Computed values

Crystal; Space group; Method; Remark; Result; lab value
CaSnF6 (01-12) (R-3) with a Nb2AlC (0001) (P63/mmc) overlayer; -; r²SCAN+rVV10; -; "minimum atom–atom distance between film and substrate 2.02 Å; interface dipole Δ 0.789 eV"; -
LaCuO3; Pbcm; r²SCAN+U; -; average volume per atom 13.9 Å3/atom; LaCuO3 (P4/mmm): volume = 11.59 Å³/atom (diffraction)
CuAlS2 (110) (I-42d)/Cu2ZnSnS4 (100) (I-4) heterostructure; -; r²SCAN+rVV10 with HSE06 band edges; -; "valence band offset of CuAlS2 with respect to Cu2ZnSnS4 -0.263 eV; conduction band offset of CuAlS2 with respect to Cu2ZnSnS4 1.54 eV"; -
CaSb; P63/mmc; r²SCAN; -; average volume per atom 32.3 Å3/atom; -
PbS (100) (Fm-3m)/NdSe2 (100) (P21/c) heterostructure; -; r²SCAN+rVV10 with HSE06 band edges; 4f levels left out; "valence band offset of PbS with respect to NdSe2 -0.148 eV; conduction band offset of PbS with respect to NdSe2 -0.149 eV"; -
Pm-3m TiRe(110) on Fm-3m SrO(100); -; r²SCAN+rVV10 with HSE06 band edges; this method failed a lab check: a barrier's change between two metals on one substrate; "electron injection barrier 1.20 eV; hole injection barrier 3.57 eV"; -
TeO3 (01-12) (R-3c) with a NiSb2 (010) (Pnnm) overlayer, fit 2; -; r²SCAN+rVV10; this method failed a lab check: work of separation; work of separation 2.08 J/m²; -
Ag2O3 (010) (Fdd2)/Bi4Ge3O12 (100) (I-43d) heterostructure; -; r²SCAN+rVV10 with HSE06 band edges; -; "valence band offset of Ag2O3 with respect to Bi4Ge3O12 0.227 eV; conduction band offset of Ag2O3 with respect to Bi4Ge3O12 -2.65 eV"; -
TiN (100) (Fm-3m)/SrO (100) (Fm-3m) interface; -; r²SCAN+rVV10 with HSE06 band edges; this method failed a lab check: a barrier's change between two metals on one substrate; "electron injection barrier 1.10 eV; hole injection barrier 3.67 eV"; -
NaLi2LuF6; R3; r²SCAN; -; average volume per atom 11.8 Å3/atom; -
monolayer WSSe (S side down) on Au(111); -; r²SCAN+rVV10 with HSE06 band edges; this method failed a lab check: a barrier's change between two contacts, against spectra; "electron injection barrier 0.602 eV; hole injection barrier 1.33 eV"; -
Fm-3m K2Se(111) on R-3m B6O(0001); -; r²SCAN+rVV10 with HSE06 band edges; -; "valence band offset of K2Se with respect to B6O -0.492 eV; conduction band offset of K2Se with respect to B6O -0.335 eV"; -
junction between InxGa1−xSb (x = 0.125) and AlAs1−xSbx (x = 0.625) (substrate: GaSb(001)); -; HSE06 with spin–orbit coupling; -; "conduction band offset of AlAs0.375Sb0.625 with respect to In0.125Ga0.875Sb 0.273 eV; valence band offset of In0.125Ga0.875Sb with respect to AlAs0.375Sb0.625 0.601 eV; calculated energy gap of AlAs0.375Sb0.625 1.33 eV"; -
Ti4Mn3Fe5; P-6m2; r²SCAN; -; formation enthalpy -0.15 eV/atom; -
Cu (100) (Fm-3m)/InF3 (10-14) (R-3c) interface, fit 2; -; r²SCAN+rVV10 with HSE06 band edges; this method failed a lab check: a barrier's change between two metals on one substrate; "electron injection barrier 1.30 eV; hole injection barrier 5.14 eV"; -
Hf3V3BeGe2; P-62m; GGA-PBEsol; -; "density 9.96 g/cm³; E_compound − E_competing phases 27 meV atom⁻¹; electronic density of states at the Fermi level N(EF) 0.29 per eV per atom"; -